Task: estimate the GGA-PBEsol result for In1 Ru2 Y3 [No. 123].
Answer: mean atomic volume 21 Å^3/atom

Task: estimate the SevenNet-0 (machine-learned potential) result for F6 Hg1 Sr2 [No. 71].
Answer: formation energy -3.1 eV per atom

Q: What does GGA-PBEsol give for Tl2MgGeS4 [I-42m]?
A: The calculated Eg^dir is 0.607 eV.

Task: estimate the GGA-PBEsol result for Cd2 Hg2 Mg1 S6 Zn1 [No. 8] (-3% biaxial (001) strain at constant perpendicular cell length).
Answer: ΔE vs. the undeformed cell 19.22 meV/atom and average in-plane stress (tensile positive) -4.639 GPa

Q: What does PET-OMAD-S (machine-learned potential) give for ordered Mg₀.₇₅Zn₀.₂₅O [No. 12] (under biaxial strain of +0.75% in the (100) plane)?
A: The mean atomic volume is 10 Å^3/atom.

Task: estimate the HSE06 hybrid DFT result for Ga5 In1 P3 Sb3 [No. 156] (under biaxial strain of -1% in the (112̄0) plane).
Answer: calculated energy gap 0.0 eV

Q: What does GGA-PBEsol give for Au1 Cu1 Ta1 [No. 187]?
A: The bulk modulus B is 208 GPa.

Q: What does GGA-PBEsol give for Al1 Sc1 Y1 Zn1 [No. 216]?
A: The second-order elastic constant C44 is 71.57 GPa, the direction-averaged Drude plasma frequency is 3.212 eV, the bulk resistivity × MFP, directional mean is 18.21 10⁻¹⁶ Ω m², the ν_VRH is 0.253, the longitudinal wave velocity of the polycrystalline aggregate is 5.352 km s⁻¹ and the transverse wave speed cT in a polycrystalline solid is 3.077 km s⁻¹.

Q: What does RS-DDH give for Mo2 S1 Se2 Te3 W1 [No. 8] (under biaxial strain of -3% in the (001) plane)?
A: The calculated energy gap is 1.3 eV.

Task: estimate the r2SCAN meta-GGA result for Ba1 Cu4 Mg4 Sr1 [No. 65].
Answer: mean atomic volume 23 Å^3/atom

Q: What does r2SCAN meta-GGA give for Hf2 Ni1 W1 [No. 123] (remark: without LO-TO splitting)?
A: The top zone-centre optical mode is 168 1/cm.

Q: What does HSE06+BSE give for PbCl₂ (lead chloride) [No. 11] (under biaxial strain of +1% in the (100) plane)?
A: The ground-state direct-exciton binding energy is 0.592 eV and the refractive index at 589 nm including excitonic effects is 2.370.
Experiment gives unstrained PbCl2 (Pnma) a refractive index of 2.199 (298 K).

Q: What does DSH give for CuPt-ordered InAlP2 [R3m] (-3% biaxial strain in the (0001) plane, other dimensions held)?
A: The calculated Eg^dir is 2.651 eV.
In experiments on Al0.5In0.5P (alloy, F-43m), the smallest direct gap is 2.69 eV (film, 5 K).

Q: What does r2SCAN-L give for Ga1 Ta1 V1 [No. 74] (remark: doubtful: it includes the strain energy of another functional's geometry)?
A: The formation energy is -0.2 eV per atom.

Q: What does HSE06 hybrid DFT give for Mn2InGe [P4/mmm] (remark: doubtful: it relaxed to a cell whose proportions differ from the given one's by over 8%; without LO-TO splitting)?
A: The top zone-centre optical mode is 176 1/cm.

Q: What does MACE-MPA-0 (machine-learned potential) give for rhombohedral antimony [No. 166] (remark: doubtful: it relaxed to a cell whose proportions differ from the given one's by over 8%)?
A: The mean atomic volume is 32 Å^3/atom.
In the lab, Sb (R-3m) shows a volume of 30.20 Å³/atom (diffraction).